First-principles data

CdMgSSe (Pmm2, orthorhombic), -0.8% biaxial strain in the (010) plane / PET-MAD-S 1.6+D3(BJ) (machine-learned potential) / V/N: 25.0 Å³/atom
cesium gold hydride Cs2AuH5 (I4mm, tetragonal) / DFT (PBEsol) / V/N: 22.3 Å³/atom
Ca-Ru-Ni-Ga compound CaRuNiGa2 (I-4m2, tetragonal) / HSEsol / V/N: 17.1 Å³/atom
Al2InPAs2 (I-4m2, tetragonal) / DFT-LDA / V/N: 23.0 Å³/atom
Sc-Hf-Zr compound ScHf3Zr2 (P-62m, hexagonal) / r2SCAN meta-GGA / V/N: 22.9 Å³/atom
hafnium zirconium ruthenium phosphide HfZrRu2P2 (P-4m2, tetragonal) / r2SCAN+SOC / V/N: 17.5 Å³/atom
Bi2Se2IBr (Pm, monoclinic) / DFT-LDA / V/N: 31.4 Å³/atom
NbTa2AsP2 (Amm2, orthorhombic), -1% uniaxial strain along [001] / HSE06 hybrid DFT / V/N: 16.1 Å³/atom
α-nitrogen (Pa-3, cubic), at 1.5 GPa / HSE06+D3 / V/N: 17.6 Å³/atom
tin lead silicide Sn3PbSi (R3m, rhombohedral) / DFT (PBEsol) / V/N: 32.8 Å³/atom
IBr (P21/c), at 1 GPa / r2SCAN+D3(BJ) (remark: doubtful: it relaxed to a cell whose proportions differ from the given one's by over 8%) / V/N: 34.9 Å³/atom
ordered Ge0.25Si0.75 (I-42d, tetragonal), +1.5% uniaxial strain along [100] / DFT (PBEsol) / V/N: 20.8 Å³/atom
Mg-Bi compound Mg4Bi (P-3m1, trigonal) / DFT (PBEsol) / V/N: 24.5 Å³/atom
Ag2AcBSe4 (I222, orthorhombic) / SevenNet-0 (machine-learned potential) / V/N: 23.4 Å³/atom
Nb-Ru compound Nb4Ru (Fmmm, orthorhombic) / DFT (PBEsol) / V/N: 16.7 Å³/atom
wurtzite aluminum antimonide, -1.5% biaxial strain in the (0001) plane / PET-MAD-S 1.6 (machine-learned potential) / V/N: 28.9 Å³/atom [measured: unstrained AlSb (F-43m): volume 28.86 Å³/atom (diffraction)]
SrCdAsI (R-3m) / rVV10 / V/N: 33.1 Å³/atom
NbMg3SbO8 (R3m, rhombohedral) / r2SCANh / V/N: 11.8 Å³/atom
La-Pt-Al compound LaPt2Al (R-3m, rhombohedral) / r2SCAN meta-GGA / V/N: 20.9 Å³/atom
CeTeCl (P4/nmm, tetragonal) / SevenNet-l3i5 (machine-learned potential) / V/N: 27.8 Å³/atom
lanthanum aluminum germanide (I41md, tetragonal) / DFT (PBEsol) / V/N: 22.8 Å³/atom [measured: volume 23.23 Å³/atom (diffraction)]
magnesium zinc nitride Mg2ZnN2 (I4/mmm, tetragonal) / vdW-DF-C09 / V/N: 12.0 Å³/atom
hafnium tantalum silicide HfTaSi (Ima2, orthorhombic) / DFT-LDA / V/N: 16.5 Å³/atom
rock salt magnesium selenide (Fm-3m, cubic), -3% uniaxial strain along [111] / r2SCAN meta-GGA / V/N: 20.0 Å³/atom